DFT results

Formula & Symmetry & System & Theory & Result & experiment \\
\hline
Sc-Co-Rh-Sn compound Sc2CoRh3Sn2 & Fmmm & - & DFT (r2SCAN) & unit cell dimension a 6.994 Å; b 8.512 Å; lattice constant c 8.654 Å; mass density 8.960 g cm⁻³; average nearest-neighbour interatomic distance 2.754 Å; shortest bond length from Rh to its first coordination sphere 2.754 Å & - \\
gadolinium tantalum oxide Gd6TaO12 & R-3 & - & DFT (PBEsol) & unit cell dimension a 9.833 Å; lattice constant c 9.380 Å; mass density 8.350 g cm⁻³; average nearest-neighbour interatomic distance 2.140 Å & - \\
calcium zirconium tin sulfide Ca2ZrSnS6 & P21/c & +1.6% biaxial strain in the (001) plane & DFT (r2SCAN) & unit cell dimension a 6.690 Å; b 7.148 Å; lattice constant c 11.60 Å; mass density 3.527 g cm⁻³; average nearest-neighbour interatomic distance 2.613 Å; shortest bond length from Zr to its first coordination sphere 2.562 Å & - \\
Pd-Au-Ag-Sn compound PdAuAg2Sn6 & P2 & - & DFT (r2SCAN) & unit cell dimension a 5.960 Å; b 6.527 Å; lattice constant c 6.639 Å; mass density 8.719 g cm⁻³; average nearest-neighbour interatomic distance 2.776 Å; cell angle beta (conventional cell) 114.8 ° & - \\
Ag-Al compound Ag5Al4 & Immm & -2.4% biaxial strain in the (010) plane & DFT (r2SCAN) & unit cell dimension a 3.786 Å; b 9.116 Å; lattice constant c 8.519 Å; mass density 7.311 g cm⁻³; average nearest-neighbour interatomic distance 2.771 Å; shortest bond length from Al to its first coordination sphere 2.767 Å & - \\
Kr & Fm-3m & at 4 GPa & HSE06+D3 & unit cell dimension a 5.116 Å; mass density 4.156 g cm⁻³; average nearest-neighbour interatomic distance 3.618 Å; shortest bond length from Kr to its first coordination sphere 3.618 Å; d_max from Kr to its first coordination shell 3.618 Å; volumetric strain -38.62 % & Kr (solid, Fm-3m) at ambient pressure: a = 5.69 Å (solid), density 3.07 g/cm³ (solidified gas) \\
Nb4IrRhAl6 & P-3m1 & - & DFT (r2SCAN) & unit cell dimension a 5.186 Å; lattice constant c 7.934 Å; mass density 7.445 g cm⁻³; average nearest-neighbour interatomic distance 2.600 Å & - \\
PtNi2Ge4 & R-3m & - & DFT (r2SCAN) & unit cell dimension a 3.817 Å; lattice constant c 25.40 Å; mass density 9.372 g cm⁻³; average nearest-neighbour interatomic distance 2.444 Å; shortest bond length from Pt to its first coordination sphere 2.568 Å; d_max from Pt to its first coordination shell 2.588 Å & - \\
barium dysprosium bismuth oxide Ba2DyBiO6 & Fm-3m & - & DFT (PBEsol) & unit cell dimension a 8.587 Å; mass density 7.784 g cm⁻³; average nearest-neighbour interatomic distance 2.312 Å; shortest bond length from Ba to its first coordination sphere 3.036 Å; d_max from Ba to its first coordination shell 3.036 Å & a = 8.583 Å (diffraction) \\
W-Ni compound WNi4 & I4/m & - & DFT (PBEsol) & unit cell dimension a 5.667 Å; lattice constant c 3.510 Å; mass density 12.33 g cm⁻³; average nearest-neighbour interatomic distance 2.504 Å & a = 5.73 Å (tI10) \\
α-TeVO4 & - & +1.5% biaxial strain in the (100) plane & DFT (r2SCAN) & unit cell dimension a 5.049 Å; b 5.005 Å; lattice constant c 12.85 Å; mass density 5.176 g cm⁻³; average nearest-neighbour interatomic distance 1.844 Å; shortest bond length from V to its first coordination sphere 1.708 Å & TeVO4 (monoclinic beta, P21/c): a = 4.34, b = 13.494, c = 5.445 Å (10 K, synchrotron powder XRD, on the paper's own axes) \\
Ge6Si5C3 & Cm & at 6 GPa & DFT (r2SCAN) & unit cell dimension a 25.30 Å; b 3.523 Å; lattice constant c 5.076 Å; mass density 4.579 g cm⁻³; average nearest-neighbour interatomic distance 2.039 Å; shortest bond length from Si to its first coordination sphere 1.887 Å & - \\
Cd2OSe & I-42d & at 2 GPa & hybrid DFT (HSE06) & unit cell dimension a 5.600 Å; lattice constant c 10.84 Å; mass density 6.248 g cm⁻³; average nearest-neighbour interatomic distance 2.311 Å; shortest bond length from O to its first coordination sphere 2.205 Å; d_max from O to its first coordination shell 2.205 Å & - \\
TlScSe2O8 & P-3m1 & - & DFT (r2SCAN) & unit cell dimension a 5.521 Å; lattice constant c 7.812 Å; mass density 4.310 g cm⁻³; average nearest-neighbour interatomic distance 1.797 Å & - \\
Cs2YScS4 & P-3m1 & - & hybrid DFT (HSE06) & unit cell dimension a 3.984 Å; lattice constant c 15.94 Å; mass density 4.002 g cm⁻³; average nearest-neighbour interatomic distance 2.888 Å & - \\
Nb-Fe compound Nb8Fe & Fmmm & at 4 GPa & DFT (r2SCAN) & unit cell dimension a 4.536 Å; b 9.722 Å; lattice constant c 13.66 Å; mass density 8.809 g cm⁻³; average nearest-neighbour interatomic distance 2.725 Å; shortest bond length from Fe to its first coordination sphere 2.727 Å & - \\